DFT results

| Crystal | Space group | Case | Theory | Remark | Result | experimental value |
|---|---|---|---|---|---|---|
| Cu2LiSi | Fm-3m | at 20 GPa | r2SCAN | - | average DOS within approximately ±0.2 eV of the Fermi level 0.192 states/eV per atom; ⟨v_F⟩ 11.64 10⁵ m/s | - |
| SnSrO2 | Pmmn | - | PBEsol | - | hole effective mass (harmonic mean over directions) 1.556 mₑ | - |
| AuAgY2Te | P-6m2 | at 1.5 GPa | HISS | - | min. optical phonon freq. at Γ (imag. as negative) 53.63 1/cm | - |
| Zn4S2SeTe | C2/m | - | HSE06 | - | average DOS within approximately ±0.2 eV of the Fermi level 0.099 states/eV per atom | - |
| AlGaPSb | Pmm2 | - | HSE06 | doubtful: it includes the strain energy of another functional's geometry | ΔE_f -0.36 eV atom⁻¹ | - |
| TaSiC2 | P6_3mc | - | LDA | - | ΔE_f 0.11 eV atom⁻¹ | - |
| MoWTaHf | Pm | - | PBEsol | - | calculated electronic band gap 0.00 eV | - |
| Ga2MgS2Te2 | C2 | - | HSE06 | - | ΔE_f -0.78 eV atom⁻¹ | - |
| W2Pd2TiHf | Imm2 | - | HSE12s | - | min. optical phonon freq. at Γ (imag. as negative) -32.77 1/cm | - |
| Hg4Cd3Se2Te5 | R3m | - | PBEsol | - | average volume per atom 32.7 Å^3/atom | - |
| Mo3CrNb2 | R-3m | - | r2SCAN+rVV10 | - | average volume per atom 16.2 Å^3/atom | - |
| Cu2RhSc | P4/mmm | - | PET-MAD-S 1.6 (machine-learned potential) | without LO-TO splitting | top zone-centre optical mode 265 1/cm | - |
| HfGeS | P4/nmm | - | PBEsol | - | average volume per atom 16.9 Å^3/atom | volume = 17.25 Å³/atom (diffraction) |
| HfLu2MgO6 | R-3 | - | LAK | doubtful: it includes the strain energy of another functional's geometry | ΔE_f -3.62 eV atom⁻¹ | - |
| AlGa2In3Sb6 | Pmm2 | - | r2SCAN+D3(BJ)-ATM | - | CBM effective mass 0.03 mₑ | - |
| hexagonal cadmium selenide | - | +1% biaxial strain in the (10-10) plane | PBEsol | - | average volume per atom 28.4 Å^3/atom | unstrained CdSe (P63mc): volume = 28.05 Å³/atom (diffraction) |